First-principles data

PBEsol run on Y₈GaGe₃Te₄ (No. 166), Si-on-Ge substitution, substitution level 1/6 finished: density of states within about 0.4 eV of the Fermi energy = 0.436 states/eV per atom
HSE06 run on BaPd₂Ga (No. 194), (112̄0) surface, 8.8 Å thick film finished: work function φ = 3.00 eV
PBEsol run on Cu11Al (P-62m) finished: min. optical phonon freq. at Γ (imag. as negative) = 83.67 1/cm
rMS-RPBEl run on Ru2Si (C2/m) finished: density of states within about 0.4 eV of the Fermi energy = 0.636 states/eV per atom
HSE06 run on K₃TiNb₂O₉ (No. 164), neutral vacancy on the K sublattice (site 2 of 2), 30-atom cell, μi = μi(pure element) (remark: doubtful: it includes the strain energy of another functional's geometry) finished: formation energy E_f = 5.25 eV
SOGGA run on Ta2CrFe3 (R-3m), Mn substituting for Cr, 1 in 4 finished: density of states within about 0.4 eV of the Fermi energy = 1.306 states/eV per atom, spin polarisation near the Fermi level = -9.27 %, total magnetic moment per cell = 4.399 Bohr magnetons, largest atomic spin magnetic moment = 0.505 Bohr magnetons
PBEsol run on Sc₅Se₈ (No. 12), neutral vacancy on the Sc sublattice (site 3 of 3), 26-site supercell, μ_Se at the Se-rich limit (remark: doubtful: the cell, or its vacuum, may be too small for this result) finished: formation energy E_f = 2.43 eV
HSE06 run on NiPdTl₁₂ (No. 139) finished: density of states within about 0.4 eV of the Fermi energy = 0.429 states/eV per atom, max. Γ phonon freq. (computed cell) = 114.2 1/cm
SG4 run on ordered Cu₂Zn₀.₅Cd₀.₅GeTe₄ (No. 5) finished: volume = 27.2 Å^3/atom
PBEsol run on zinc-blende InSb (F-43m), Ti substituting for In, 1 in 16 (remark: doubtful: the moment doesn't fit the electron count, so bands are partly filled on this k-mesh) finished: total magnetic moment per cell = 0.750 Bohr magnetons, largest atomic spin magnetic moment = 0.669 Bohr magnetons
HSE06 run on In₅GaP₂Sb₄ (No. 25), neutral vacancy on the In sublattice (site 5 of 5), 24-atom cell, μi = μi(pure element) (remark: doubtful: it includes the strain energy of another functional's geometry) finished: formation energy E_f = 3.33 eV
PBEsol+SOC run on ZrGeO₄ (zirconium germanate) (No. 15) finished: computed largest gap near EF = 3.889 eV, computed highest occupied to lowest unoccupied eigenvalue gap = 3.889 eV
HSE06 run on AgGaO₂ (silver gallium oxide) (No. 33) finished: a-axis length = 5.605 Å, unit-cell parameter b = 7.150 Å, c = 5.514 Å, mass density = 6.301 g/cm^3, mean nearest-neighbor separation = 1.967 Å, shortest interatomic contact = 1.839 Å [lab value: a = 5.562, b = 7.147, c = 5.469 Å (293 K, diffraction, on the paper's own axes)]
r²SCAN+rVV10 run on MgMnC₂O₆ (No. 148), Cu-on-Mn substitution, substitution level 1/4 (remark: doubtful: the moment doesn't fit the electron count, so bands are partly filled on this k-mesh) finished: total magnetic moment per cell = 15.75 Bohr magnetons, largest atomic spin magnetic moment = 4.397 Bohr magnetons
PBEsol run on Ga8Sn (I4/mmm), (110) surface, 12.3 Å film finished: work function φ = 4.30 eV
PET-OMat-S (machine-learned potential) run on La₂Pt₈NiPd (No. 187) finished: G_Hill = 72.19 GPa, Hill Young's modulus EH = 189.1 GPa, max. Γ phonon freq. (computed cell) = 255.7 1/cm, LaPt₄Ni–LaPt₄Pd mixing energy (P6/mmm endmembers as reference) = 14.13 meV atom⁻¹, Poisson's ratio νH in the Hill approximation = 0.310, speed of sound (longitudinal, polycrystalline) = 4.181 km s⁻¹